Within r2SCAN, Si3Ge3Sn2 (Pc) (2 + 2 superlattice) is found to have a mass per unit volume of 4.555 g/cm3, a mean nearest-neighbour distance of 2.456 Å, a cell length a of 6.783 Å, a lattice parameter b of 8.187 Å, a c lattice constant of 7.084 Å and a conventional unit cell angle β of 90.00 deg.

NbSb2 (C2/m) was studied in PBEsol, where its mass per unit volume equals 8.405 g/cm3, its mean nearest-neighbour distance equals 2.840 Å, its cell length a equals 10.23 Å, its lattice parameter b equals 3.613 Å, its c lattice constant equals 8.306 Å and its conventional unit cell angle β equals 120.0 deg. In the lab, it shows a density of 8.22 g/cm³ (monoclinic) and a = 10.233, b = 3.63, c = 8.329 Å (powder X-ray diffraction, on the paper's own axes).

Within PBEsol, IrPt (P-3m1) (2 + 2 superlattice) is found to have a mass per unit volume of 22.03 g/cm3, a mean nearest-neighbour distance of 2.692 Å, a cell length a of 2.722 Å, a c lattice constant of 9.100 Å, an average distance between Ir and its 12 nearest neighbours of 2.721 Å and an average distance between Pt and its 12 nearest neighbours of 2.766 Å.

Within PBEsol, HfZrSiGeO8 (I-4) (1 + 1 superlattice) is found to have a mass per unit volume of 6.896 g/cm3, a mean nearest-neighbour distance of 1.788 Å, a cell length a of 4.792 Å, a c lattice constant of 10.46 Å, an average distance between Zr and its 8 nearest neighbours of 2.201 Å and an average distance between Hf and its 8 nearest neighbours of 2.176 Å.

PdRh (Pmmn) (2 + 2 superlattice) was studied in PBE, where its mass per unit volume equals 11.86 g/cm3, its mean nearest-neighbour distance equals 2.689 Å, its cell length a equals 2.753 Å, its lattice parameter b equals 3.854 Å, its c lattice constant equals 5.525 Å and its average distance between Pd and its 12 nearest neighbours equals 2.759 Å.

Within PBE, MnCo3 (Pmm2) (remark: doubtful) is found to have a mass per unit volume of 9.028 g/cm3, a mean nearest-neighbour distance of 2.443 Å, a cell length a of 2.483 Å, a lattice parameter b of 3.970 Å, a c lattice constant of 4.323 Å and an average distance between Mn and its 12 nearest neighbours of 2.471 Å.

Within PBE, Mo2NiAg (Pmm2) is found to have a mass per unit volume of 9.985 g/cm3, a mean nearest-neighbour distance of 2.665 Å, a cell length a of 2.685 Å, a lattice parameter b of 4.442 Å, a c lattice constant of 4.999 Å and an average distance between Ni and its 12 nearest neighbours of 2.759 Å.

CsAlF4 (I-4m2) was studied in r2SCAN, where its mass per unit volume equals 3.416 g/cm3, its mean nearest-neighbour distance equals 1.912 Å, its cell length a equals 7.533 Å, its c lattice constant equals 4.041 Å and its average distance between Cs and its 8 nearest neighbours equals 3.099 Å.

Within PBE, In3NPSb (P3m1) is found to have a mass per unit volume of 5.534 g/cm3, a mean nearest-neighbour distance of 2.429 Å, a cell length a of 4.103 Å, a c lattice constant of 10.52 Å and an average distance between Sb and its 4 nearest neighbours of 2.808 Å.

NbTiGe2 (Pmmm) was studied in PBEsol, where its mass per unit volume equals 7.417 g/cm3, its mean nearest-neighbour distance equals 2.622 Å, its cell length a equals 3.612 Å, its lattice parameter b equals 3.800 Å, its c lattice constant equals 4.665 Å and its average distance between Nb and its 12 nearest neighbours equals 2.860 Å.

Within PBE, BaSrZn2N2F2 (P4mm) (1 + 1 superlattice) is found to have a mass per unit volume of 5.606 g/cm3, a mean nearest-neighbour distance of 2.322 Å, a cell length a of 3.777 Å, a c lattice constant of 8.755 Å, an average distance between Ba and its 4 nearest neighbours of 2.611 Å and an average distance between Sr and its 4 nearest neighbours of 2.416 Å.

NbMoCSi (P3m1) was studied in r2SCAN, where its mass per unit volume equals 7.196 g/cm3, its mean nearest-neighbour distance equals 2.305 Å, its cell length a equals 3.001 Å, its c lattice constant equals 6.774 Å and its average distance between Nb and its 3 nearest neighbours equals 2.273 Å.

ScAg2Mg (Fm-3m) was studied in PBEsol, where its mass per unit volume equals 6.427 g/cm3, its mean nearest-neighbour distance equals 2.881 Å, its cell length a equals 6.654 Å and its average distance between Mg and its 8 nearest neighbours equals 2.881 Å.

Y6AlGaC2 (R-3m) (2 + 2 superlattice) was studied in r2SCAN, where its mass per unit volume equals 4.699 g/cm3, its mean nearest-neighbour distance equals 2.635 Å, its cell length a equals 6.888 Å, its c lattice constant equals 33.75 Å, its average distance between Ga and its 12 nearest neighbours equals 3.440 Å and its average distance between Al and its 12 nearest neighbours equals 3.449 Å.

MnCo2Ni (P3m1) was studied in PBEsol, where its mass per unit volume equals 9.381 g/cm3, its mean nearest-neighbour distance equals 2.405 Å, its cell length a equals 2.448 Å, its c lattice constant equals 7.894 Å and its average distance between Mn and its 12 nearest neighbours equals 2.429 Å.

MoWSi2C4 (P3m1) (1 + 1 superlattice) was studied in PBEsol, where its mass per unit volume equals 6.914 g/cm3, its mean nearest-neighbour distance equals 1.927 Å, its cell length a equals 3.090 Å, its c lattice constant equals 11.15 Å, its average distance between W and its 4 nearest neighbours equals 2.045 Å and its average distance between Mo and its 4 nearest neighbours equals 2.042 Å.

TiAl (P-3m1) (2 + 2 superlattice) was studied in PBEsol, where its mass per unit volume equals 3.789 g/cm3, its mean nearest-neighbour distance equals 2.772 Å, its cell length a equals 2.921 Å, its c lattice constant equals 8.880 Å, its average distance between Ti and its 12 nearest neighbours equals 2.853 Å and its average distance between Al and its 12 nearest neighbours equals 2.856 Å. Experimentally, TiAl (P4/mmm) has a density of 3.8 g/cm³ (stoichiometric binary).

CaBrCl (P2/m) (1 + 1 superlattice) was studied in r2SCAN, where its mass per unit volume equals 2.778 g/cm3, its mean nearest-neighbour distance equals 2.794 Å, its cell length a equals 6.578 Å, its lattice parameter b equals 4.257 Å, its c lattice constant equals 6.654 Å and its conventional unit cell angle β equals 94.36 deg.

Within PBEsol, Zr2GeSiO8 (Pm) is found to have a mass per unit volume of 5.340 g/cm3, a mean nearest-neighbour distance of 1.905 Å, a cell length a of 4.544 Å, a lattice parameter b of 3.042 Å, a c lattice constant of 9.249 Å and a conventional unit cell angle β of 90.48 deg.

A15 Ta3Sb was studied in PBE, where its mass per unit volume equals 14.87 g/cm3, its mean nearest-neighbour distance equals 2.726 Å, its cell length a equals 5.295 Å and its average distance between Ta and its 14 nearest neighbours equals 3.077 Å. In experiments on it, a = 5.259 Å (A15).

Li2BiSbS4 (Pmma) (2 + 2 superlattice) was studied in r2SCAN, where its mass per unit volume equals 4.736 g/cm3, its mean nearest-neighbour distance equals 2.674 Å, its cell length a equals 5.556 Å, its lattice parameter b equals 5.352 Å, its c lattice constant equals 11.15 Å and its average distance between Bi and its 6 nearest neighbours equals 2.766 Å.

Within PBEsol, cubic perovskite BaGeO3 (Pm-3m) is found to have a mass per unit volume of 7.083 g/cm3, a mean nearest-neighbour distance of 2.125 Å, a cell length a of 3.925 Å and an average distance between Ge and its 6 nearest neighbours of 1.963 Å. Experiment gives BaGeO3 (hexagonal) a density of 4.73 g/cm³.

CoPt (P4/nmm) (2 + 2 superlattice) was studied in PBE, where its mass per unit volume equals 15.67 g/cm3, its mean nearest-neighbour distance equals 2.559 Å, its cell length a equals 2.706 Å, its c lattice constant equals 7.357 Å, its average distance between Co and its 12 nearest neighbours equals 2.608 Å and its average distance between Pt and its 12 nearest neighbours equals 2.740 Å. Experimentally, CoPt (P4/mmm) has a density of 15.5 g/cm³ (permanent magnet grade).

Within PBEsol, NaLaTiSnO6 (P4mm) (1 + 1 superlattice) is found to have a mass per unit volume of 5.681 g/cm3, a mean nearest-neighbour distance of 2.098 Å, a cell length a of 3.936 Å, a c lattice constant of 8.010 Å, an average distance between Ti and its 6 nearest neighbours of 1.955 Å and an average distance between Sn and its 6 nearest neighbours of 2.034 Å.

Within PBE, AgIr (P4/mmm) (3 + 3 superlattice) is found to have a mass per unit volume of 15.59 g/cm3, a mean nearest-neighbour distance of 2.740 Å, a cell length a of 2.785 Å, a c lattice constant of 12.36 Å, an average distance between Ir and its 12 nearest neighbours of 2.772 Å and an average distance between Ag and its 12 nearest neighbours of 2.888 Å.

Within PBEsol, NiPd (P4/nmm) (2 + 2 superlattice) is found to have a mass per unit volume of 10.92 g/cm3, a mean nearest-neighbour distance of 2.495 Å, a cell length a of 2.659 Å, a c lattice constant of 7.107 Å, an average distance between Ni and its 12 nearest neighbours of 2.550 Å and an average distance between Pd and its 12 nearest neighbours of 2.677 Å.

InGaAl2P4 (R3m) (1 + 1 superlattice) was studied in PBEsol, where its mass per unit volume equals 3.493 g/cm3, its mean nearest-neighbour distance equals 2.379 Å, its cell length a equals 3.932 Å, its c lattice constant equals 38.60 Å, its average distance between In and its 4 nearest neighbours equals 2.493 Å and its average distance between Ga and its 4 nearest neighbours equals 2.386 Å.

Within PBEsol, HfZrO4 (I-4m2) (1 + 1 superlattice) is found to have a mass per unit volume of 6.602 g/cm3, a mean nearest-neighbour distance of 2.057 Å, a cell length a of 3.986 Å, a c lattice constant of 10.56 Å, an average distance between Zr and its 6 nearest neighbours of 2.092 Å and an average distance between Hf and its 6 nearest neighbours of 2.072 Å.

AgPd (Pmmm) (3 + 3 superlattice) was studied in PBE, where its mass per unit volume equals 10.81 g/cm3, its mean nearest-neighbour distance equals 2.798 Å, its cell length a equals 2.850 Å, its lattice parameter b equals 4.028 Å, its c lattice constant equals 8.599 Å and its average distance between Ag and its 12 nearest neighbours equals 2.874 Å.

Within PBEsol, PtNi2Cu (P3m1) is found to have a mass per unit volume of 12.85 g/cm3, a mean nearest-neighbour distance of 2.481 Å, a cell length a of 2.605 Å, a c lattice constant of 8.265 Å and an average distance between Pt and its 12 nearest neighbours of 2.633 Å.

Within PBE, HfNbC2 (P-6m2) is found to have a mass per unit volume of 8.781 g/cm3, a mean nearest-neighbour distance of 2.181 Å, a cell length a of 3.777 Å, a c lattice constant of 4.522 Å and an average distance between Hf and its 5 nearest neighbours of 2.213 Å.

Within r2SCAN, HfZrV4 (Pmma) (2 + 2 superlattice) is found to have a mass per unit volume of 7.999 g/cm3, a mean nearest-neighbour distance of 2.652 Å, a cell length a of 4.888 Å, a lattice parameter b of 5.354 Å, a c lattice constant of 7.513 Å and an average distance between Zr and its 16 nearest neighbours of 3.093 Å.